First-principles data

When Na$_{2}$YBiTe$_{4}$ (P2/m, #10) is calculated with vdW-DF-C09, the volume is 31.6 Å³ per atom. When KBiSSe (R3m, #160) is calculated with GGA-PBEsol, the volume is 28.1 Å³ per atom. When 15R-SiC (at p = 5 GPa) is calculated with r2SCAN meta-GGA, the volume is 10.1 Å³ per atom. In experiments on SiC (P3m1) at ambient pressure, the volume is 10.34 Å³/atom (diffraction). When BaSeSO$_{6}$ (R3, #146) (+1.6% (0001) biaxial strain) is calculated with rVV10, the volume is 22.9 Å³ per atom. When SrAg$_{2}$GaGe (I4mm, #107) is calculated with HSE06 hybrid DFT, the volume is 22.0 Å³ per atom. When NiAgAl$_{2}$ (Fm$\bar{3}$m, #225) is calculated with rSCAN, the volume is 13.8 Å³ per atom. When Co$_{2}$Sn$_{3}$Pb (Fmm2, #42) is calculated with HISS+SOC, the volume is 17.9 Å³ per atom. When SICl (P1, #1) is calculated with SevenNet-l3i5+D3(BJ) (machine-learned potential), the volume is 33.4 Å³ per atom. We ran GGA-PBEsol on In2AlNAs2 (I-4m2) and found that its volume is 21.7 Å³ per atom. We ran r2SCAN meta-GGA on MgAg$_{2}$GeSe$_{4}$ (I$\bar{4}$2m, #121) and found that its volume is 25.9 Å³ per atom. When Y$_{2}$ScInN$_{4}$ (Cmmm, #65) is calculated with optB88-vdW, the volume is 13.7 Å³ per atom. When Bi$_{3}$SbS$_{4}$Br$_{4}$ (P1, #1) (-1.2% (100) biaxial strain) is calculated with r2SCAN+D3(BJ), the volume is 27.5 Å³ per atom. When CaLaPd2As2 (P-3m1) (+3.6% uniaxial strain along [11-20]) is calculated with HSE12s+SOC, the volume is 22.1 Å³ per atom. We ran MS2 on CaAgGeSi$_{2}$ (I4mm, #107) and found that its volume is 19.4 Å³ per atom. When Al$_{2}$O$_{3}$ (Cmc2$_{1}$, #36) (+3% (001) biaxial strain) is calculated with rigid-ion Morse (force field), the volume is 12.4 Å³ per atom. Experiment gives unstrained Al2O3 (R-3c) a volume of 8.50 Å³/atom (diffraction). When PtMg$_{2}$ (Fm$\bar{3}$m, #225) is calculated with r2SCAN meta-GGA, the volume is 20.1 Å³ per atom. We ran r2SCAN meta-GGA on HfPt$_{2}$O$_{6}$ (P$\bar{3}$1m, #162) and found that its volume is 11.4 Å³ per atom. We ran r2SCAN meta-GGA on Ti$_{3}$Cu$_{4}$Si$_{2}$ (P$\bar{6}$2m, #189) and found that its volume is 13.5 Å³ per atom. We ran MACE-MPA-0 (machine-learned potential) on Mg$_{2}$Cu$_{2}$AsP (Imma, #74) and found that its volume is 16.0 Å³ per atom. When Sc$_{3}$As$_{2}$Se (Immm, #71) is calculated with HSE06 hybrid DFT, the volume is 20.3 Å³ per atom. When CaO$_{3}$ (Aea2, #41) (+1% (001) biaxial strain) is calculated with SevenNet-0 (machine-learned potential), the volume is 13.0 Å³ per atom. When CdTi (P-6m2) is calculated with MACE-MPA-0 (machine-learned potential), the volume is 19.5 Å³ per atom. In experiments on CdTi (P4/nmm), the volume is 18.88 Å³/atom (diffraction). We ran HSE06+D3(BJ) on HgTlF$_{6}$ (P$\bar{1}$, #2) and found that its volume is 16.0 Å³ per atom. We ran BEEF-vdW on HfSnSe4 (C2/m) and found that its volume is 29.1 Å³ per atom. We ran Stillinger-Weber (force field) on CdZnSeTe (Pmm2, #25) (+2% (001) biaxial strain) and found that its volume is 28.5 Å³ per atom. We ran GGA-PBEsol on AgIn$_{2}$Au (I4mm, #107) and found that its volume is 21.1 Å³ per atom. When Ca$_{2}$AuSb (Fm$\bar{3}$m, #225) is calculated with DFT-LDA, the volume is 24.3 Å³ per atom. We ran HSE06 hybrid DFT on CdZn3Te4 (P-43m) and found that its volume is 30.5 Å³ per atom. We ran AM05 on RuGe (R$\bar{3}$m, #166) and found that its volume is 15.7 Å³ per atom. When HP-clinoenstatite MgSiO$_{3}$ (at p = 8 GPa) is calculated with optPBE-vdW, the volume is 9.8 Å³ per atom. As measured, MgSiO3 (Pbca) at ambient pressure has a volume of 10.39 Å³/atom (diffraction). We ran HSE06+D3(BJ) on TiPtS$_{2}$Se$_{2}$ (P3m1, #156) (-2% axial strain in the [1$\bar{1}$00] direction) and found that its volume is 19.1 Å³ per atom. We ran MACE-MPA-0 (machine-learned potential) on tetragonal CeCo2P2 (I4/mmm) and found that its volume is 14.3 Å³ per atom.